First-principles data

Formula; Space group; Case; Theory; Remark; Result; experiment
Ga₃AlN₄; #8; -; HSE06@PBE; -; computed band gap 4.0 eV; Al0.25Ga0.75N (alloy, amorphous): optical gap 4.1 eV (film, from transmission cutoff near 300 nm, UV-visible transmission)
SnSi₃CGe₃; #160; neutral germanium vacancy (site 3 of 3), supercell of 32 atoms; GFN1-xTB (tight binding); -; density of states within about 0.4 eV of the Fermi level 0.158 states/eV per atom; -
PdTa₂S₃Se₃; -; phosphorus incorporated on the selenium sublattice (site 1 of 3) in a sheet, substituted fraction x = 1/9; DFT-LDA; -; density of states within about 0.4 eV of the Fermi level 0.208 states/eV per atom; -
In2GaP2As; P3m1; Ge substituting for As, 1 in 4; HSEsol; doubtful; "net spin moment of the cell 0.000 μB; largest spin moment on one atom 0.000 μB"; -
CsCl-type CoAl; -; -; PET-OMat-S (machine-learned potential); -; bulk modulus 176 GPa; bulk modulus 162 GPa
CdZnO₂ (112̄0); #160; d_slab = 6.9 Å; GGA-PBE; -; ionization energy 5.7 eV; -
LaSc3Co4Te4; P-43m; -; GGA-PBEsol; -; electron effective mass 0.64 electron masses; -
CsAgCl₂; #123; -; MACE-MPA-0 (machine-learned potential); -; volume 34 Å³ per atom; CsAgCl2 (Cmcm): volume 29.84 Å³/atom (diffraction)
TlIn; R-3m; -; LAK; doubtful; density of states within about 0.4 eV of the Fermi level 0.669 states/eV per atom; -
Pt₃Te₂; #139; -; rev-vdW-DF2; -; density of states within about 0.2 eV of the Fermi level 0.394 states/eV per atom; -
KLiTe; P4/nmm; neutral O interstitial, under -1% of biaxial strain in the (001) plane, 24-atom cell; GGA-PBE; -; largest shift of a host atom 0.372 Å; -
C14 ZrAl₂; #194; neutral zirconium vacancy, supercell of 36 atoms; r2SCAN meta-GGA; -; "mean outward shift of the defect site's first shell of neighbours 0.010 Å; largest shift of a host atom 0.122 Å"; -
TaTi3C4; C2/m; -; GGA-PBEsol; -; "lattice constant a 5.317 Å; lattice constant b 3.072 Å; lattice constant c 10.13 Å; density 7.595 g/cm³; mean distance to the nearest neighbour 2.159 Å; mean distance from Ta to its 6 nearest neighbours 2.188 Å"; -
ScGaAl₂N₄; #6; oxygen incorporated on the nitrogen sublattice (next to 3 Al and 1 Sc), (010) biaxial strain ε = +3% (a {11-20} plane of the underlying hexagonal structure), substituted fraction 1/16; optB88-vdW; doubtful: it includes the strain energy of another functional's geometry; substitution energy -0.9 eV; -
GaInAlN₃ (100); #12; d_slab = 7.5 Å; DFT-LDA; doubtful: it includes the strain energy of another functional's geometry; surface energy 2.3 J/m²; -
Si3Ge2Sn; P3m1; neutral Sn interstitial, under +1% of biaxial strain in the (0001) plane (on the ordered crystal's own axes), 24-atom cell, from the pure elements; MACE-MPA-0 (machine-learned potential); -; formation energy 2.6 eV; -
RhCo (101̄0); #166; d_slab = 3.8 Å; GGA-PBE; -; magnetic moment 1.4 μB per atom; -
ZrMoN2; P-6m2; B substituting for N, 1 in 18; r2SCAN meta-GGA; -; density of states within about 0.4 eV of the Fermi level 0.460 states/eV per atom; -
HgZnSSe (112̄0); #160; d_slab = 8.3 Å; DFT-LDA; -; surface energy 0.5 J/m²; -
Au₂SO₄; #70; two-dimensional structure, 1L; r²SCAN+D3(BJ); -; formation energy -0.6 eV per atom; -
ScTaO₄; #65; neutral scandium vacancy, biaxially strained by -3% in the (100) plane (tetragonal {110}), cell of 24 atoms, relative to the elemental phases; GGA-PBEsol; doubtful; formation energy 14.2 eV; -
Sn5SiGe6; P31m; -; GGA-PBE; -; bulk modulus 49 GPa; -
GeSb₂Se₂Te₂; #160; two-dimensional structure, 2L; rev-vdW-DF2; doubtful; electron affinity 5.2 eV; -
AlNbO₄; #60; -; r²SCAN+D3(BJ); -; formation energy -3.1 eV per atom; -
VBrCl; #8; neutral bromine vacancy, 36-atom supercell, referenced to the pure elements; optB88-vdW; doubtful: it includes the strain energy of another functional's geometry; formation energy 4.0 eV; -
α-cristobalite GeO₂ (100); -; d_slab = 9.9 Å; GGA-PBEsol; -; ionization energy 8.3 eV; -
Ba₃ZrTi₂O₉; #38; neutral barium vacancy (site 1 of 2), 30-atom supercell, referenced to the pure elements; MS2; doubtful: it includes the strain energy of another functional's geometry; formation energy 9.2 eV; -
Ti2ReB2; P4/mbm; Pb substituting for Re, 1 in 6; GGA-PBE; doubtful: it includes the strain energy of another functional's geometry; substitution energy 3.1 eV; -
TaSiC₂; #160; -; PET-OMat-S (machine-learned potential); without LO-TO splitting; highest zone-center phonon 722 cm⁻¹; -
Na₂Sr₂CS; #174; -; revPBE+D3(BJ); -; computed gap between filled and empty levels 0.126 eV; -
MgCdSe₂; #160; neutral cadmium-on-magnesium antisite defect, supercell of 28 atoms; r2SCAN meta-GGA; -; "mean outward shift of the defect site's first shell of neighbours 0.071 Å; largest shift of a host atom 0.075 Å"; -
GaAl; #166; -; DFT-LDA; doubtful; density of states within about 0.4 eV of the Fermi level 0.396 states/eV per atom; -